DFT results

ScInTe2 [P63/mmc] by r²SCAN -> density of electronic states g(E) within roughly 0.2 eV on either side of the Fermi level 0.163 states/eV per atom
K2NaZnF6 [I4/m] by PBEsol -> C11 67.39 GPa, C12 35.03 GPa, C13 30.05 GPa, C33 76.66 GPa, C44 -0.92 GPa
TiAg2 [P6/mmm] by r²SCAN -> cell length a 4.663 Å, lattice parameter c 2.705 Å, mass density 8.595 g/cm^3, mean NN distance 2.696 Å
molybdenum disilicide (MoSi2) [P4/mmm] by LDA -> V/N 15 Å3/atom; vs lab value: MoSi2 (I4/mmm): volume = 13.42 Å³/atom (diffraction)
Lu4C3 [I-43d] by SevenNet-l3i5 (machine-learned potential) (remark: without LO-TO splitting) -> maximum zone-center phonon frequency (no LO-TO splitting) 536 cm^-1
ScInN2 [P4/nmm] by SCAN (remark: doubtful: it includes the strain energy of another functional's geometry) -> E_f -1.0 eV per atom
Y2SbSe [P4/mmm] by PBEsol (remark: without LO-TO splitting) -> maximum zone-center phonon frequency (no LO-TO splitting) 214 cm^-1
Sc3InN4 [Cmmm], +3% (001) biaxial strain by r²SCAN -> calculated minimum direct band gap 1.018 eV
Mg2Cd3S3Te2 [R3m], uniaxially strained by -0.8% along [11-20] by PBEsol (remark: doubtful: the gap is so narrow that the bands may be crossed or inverted) -> calculated bandgap 0.1 eV
HgZn5Se2Te4 [P3m1] by Stillinger-Weber (force field) (remark: without LO-TO splitting) -> maximum zone-center phonon frequency (no LO-TO splitting) 304 cm^-1
InGaAl2N4 [R-3m] by r²SCAN -> cell length a 2.999 Å, lattice parameter c 29.66 Å, mass density 6.352 g/cm^3, mean NN distance 2.094 Å, minimum distance from N to its nearest neighbors 2.054 Å, maximum first-shell N–neighbour separation r_max 2.267 Å
CaZnO2 [P3121] by HSE06 -> V/N 14 Å3/atom
wurtzite InN [P63mc] by vdW-DF3-opt1 -> V/N 16 Å3/atom; vs lab value: volume = 15.39 Å³/atom (diffraction)
Zr2Zn [C2/m], using the Zr2Au cell parameters by r²SCAN -> mean NN distance 2.921 Å, mean bond length between the Zn site and its 12 nearest neighbours 3.080 Å
Zr2GaN [R-3m] by r2SCAN+rVV10 -> V/N 16 Å3/atom
LaAgMgIn4 [P4/mmm] by HSE06 -> density of electronic states g(E) within roughly 0.4 eV on either side of the Fermi level 0.359 states/eV per atom, modulus of rigidity (Hill average) 30.46 GPa, Young's modulus (Voigt–Reuss–Hill average) 76.70 GPa, C11 91.09 GPa, C12 21.63 GPa, C13 36.36 GPa
KRbCdFCl3 [Imm2] by LDA -> V/N 25 Å3/atom
HfNb2VN4 [P3m1] by PET-OMat-S (machine-learned potential) -> lowest zone-center optical phonon frequency (negative if imaginary) 88.90 cm^-1
Ta2NbRh [P4/mmm] by LDA (VWN)+SOC -> calculated bandgap 0.0 eV
In3Al2P4Sb [Imm2], uniaxially strained by +1.6% along [100] by PBEsol -> calculated minimum direct band gap 0.685 eV
RuGe [Pnma] by OFR2 -> density of electronic states g(E) within roughly 0.4 eV on either side of the Fermi level 0.787 states/eV per atom
LiZn2InO4 [I-42m] by r2SCAN+D3(BJ) -> calculated minimum direct band gap 1.547 eV
BaSrCu4O4 [I-4m2] by PBEsol -> V/N 15 Å3/atom
Mg2Pb3S3Se2 [R-3m], +1% (10-10) biaxial strain by HSE06 -> cell length a 4.037 Å, lattice parameter c 51.15 Å, mass density 6.319 g/cm^3, mean NN distance 2.809 Å, minimum distance from S to its nearest neighbors 2.687 Å, maximum first-shell S–neighbour separation r_max 2.993 Å
Ag2VPO6 [C2/m], +2% (010) biaxial strain by r²SCAN -> energy relative to the unstrained structure 3.789 meV per atom, mean biaxial stress (tension positive) 2.365 GPa
Y3ZnAl2 [P4/mmm] by r2SCAN+SOC -> density of electronic states g(E) within roughly 0.4 eV on either side of the Fermi level 0.486 states/eV per atom
Ta2CrFe [Fm-3m], +2% (001) biaxial strain by PET-OMat-S (machine-learned potential) (remark: without LO-TO splitting) -> maximum zone-center phonon frequency (no LO-TO splitting) 278 cm^-1
MgZn5O6 [P31m] by PBEsol (remark: doubtful) -> static dielectric constant ε_0 9
AlB2P3 [P3m1] by LDA (remark: without LO-TO splitting) -> maximum zone-center phonon frequency (no LO-TO splitting) 754 cm^-1
Th2NAsO [P3m1], +1.5% (0001) biaxial strain by PBE0 -> calculated minimum direct band gap 2.541 eV
Mn5Al2 [C2/m], under an applied pressure of 6 GPa by r2SCAN+rVV10 -> V/N 11 Å3/atom
HfV2C [Cmmm], using the HfTi2C cell parameters by MVS -> spin polarization near the Fermi level 34.56 %, highest spin moment of any atom 0.434 Bohr magnetons